According to PBE+D3(BJ), AlB2-type calcium disilicide has a density of states within about 0.2 eV of the Fermi level of 0.515 states/eV per atom.
At the PBEsol level, tetragonal Bi3InN4 (I4/mmm) shows a density of states within about 0.2 eV of the Fermi level of 0.100 states/eV per atom.
According to LAK, TaWC2 (R-3m) has a density of states within about 0.2 eV of the Fermi level of 0.342 states/eV per atom and a mean Fermi velocity of 8.075 10⁵ m/s.
According to LAK, ThIr2Si2 (P4/nmm) has a density of states within about 0.2 eV of the Fermi level of 0.454 states/eV per atom.
At the BLYP level, Cu2AlN2I (I-4m2) shows a density of states within about 0.2 eV of the Fermi level of 0.237 states/eV per atom.
At the PBE level, orthorhombic Ag2YTe2F (Cmmm) shows a density of states within about 0.2 eV of the Fermi level of 0.217 states/eV per atom.
According to PBE, orthorhombic NbW2Al6 (C222) has a density of states within about 0.2 eV of the Fermi level of 0.761 states/eV per atom.
According to LDA, rhombohedral TiVCN (R3m) has a density of states within about 0.2 eV of the Fermi level of 0.396 states/eV per atom and a mean Fermi velocity of 4.550 10⁵ m/s.
At the PBEsol level, a freestanding sheet of VSnSe4 (uniaxial strain εxx = +2%, x ∥ shortest lattice vector) shows a density of states within about 0.2 eV of the Fermi level of 0.486 states/eV per atom, an energy relative to the unstrained cell of 1.828 meV/atom and a uniaxial stress, positive in tension of 0.892 N/m.
At the PBE level, orthorhombic TaNb4CN4 (Amm2) (shear strain of +1.5% between the [010] and [100] directions) shows a density of states within about 0.2 eV of the Fermi level of 0.334 states/eV per atom, an energy relative to the unstrained cell of 1.444 meV/atom and a shear stress of 2.800 GPa.
At the revTPSS level, cubic iron palladium (Pm-3m) (remark: not the ground state) shows a density of states within about 0.2 eV of the Fermi level of 1.226 states/eV per atom, a spin polarisation near the Fermi level of -82.32 % and a largest spin moment on one atom of 3.078 μB. In experiments on FePd (P4/mmm), the ordered moment is 3.01 μB (for Fe, extrapolated from room temperature to 0 K, by neutron diffraction).
According to PBEsol, ScVC2 (R-3m) has a density of states within about 0.2 eV of the Fermi level of 0.223 states/eV per atom and a mean Fermi velocity of 4.011 10⁵ m/s.
According to PBE, rhombohedral ZnAuInO4 (R3m) has a density of states within about 0.2 eV of the Fermi level of 0.236 states/eV per atom.
According to LDA, monoclinic AgCuSnSe3 (Cm) (under uniaxial strain of +1.5% in the [100] direction, other dimensions fixed) has a density of states within about 0.2 eV of the Fermi level of 0.099 states/eV per atom.
At the PBE level, a freestanding sheet of niobium disulphide shows a density of states within about 0.2 eV of the Fermi level of 0.590 states/eV per atom.
At the LDA level, PbSi2C2Sn (P3m1) (+1.5% biaxial strain in the (0001) plane) shows a density of states within about 0.2 eV of the Fermi level of 0.306 states/eV per atom.
According to PBEsol, monoclinic HfTi3Si3Ge (Pm) (+1.6% biaxial (010) strain at constant perpendicular cell length) has a density of states within about 0.2 eV of the Fermi level of 0.311 states/eV per atom, an energy relative to the unstrained cell of 7.451 meV/atom and a mean in-plane stress, positive in tension of 5.216 GPa.
At the PBE+rVV10L level, trigonal WVS2Se2 (P3m1) (+2% equibiaxial strain in (0001)) shows a density of states within about 0.2 eV of the Fermi level of 0.261 states/eV per atom, a spin polarisation near the Fermi level of -55.21 % and a largest spin moment on one atom of 0.785 μB.
According to PBE+U, SrIrO3 (Pm-3m) (on the lattice of SrCoO3) has a density of states within about 0.2 eV of the Fermi level of 0.563 states/eV per atom.
According to PBE+SOC, rhombohedral AlBNSb (R3m) (lattice parameters set to AlBNAs values) has a density of states within about 0.2 eV of the Fermi level of 0.138 states/eV per atom.
At the PBE level, trigonal TiWCu2S4 (P3m1) (at 1 GPa) shows a density of states within about 0.2 eV of the Fermi level of 0.533 states/eV per atom.
At the PBE level, tetragonal RbMnTe2 (I-4m2) shows a density of states within about 0.2 eV of the Fermi level of 0.408 states/eV per atom, a mean Fermi velocity of 3.922 10⁵ m/s, a spin polarisation near the Fermi level of 99.98 % and a largest spin moment on one atom of 3.681 μB.
At the PBE level, tetragonal Pt2Bi (P4/nmm) (-1% equibiaxial strain in (100)) shows a density of states within about 0.2 eV of the Fermi level of 0.496 states/eV per atom, an energy relative to the unstrained cell of 0.579 meV/atom and a mean in-plane stress, positive in tension of -0.465 GPa.
At the r2SCAN level, trigonal AgAuCuBi (P3m1) shows a density of states within about 0.2 eV of the Fermi level of 0.395 states/eV per atom and a mean Fermi velocity of 8.084 10⁵ m/s.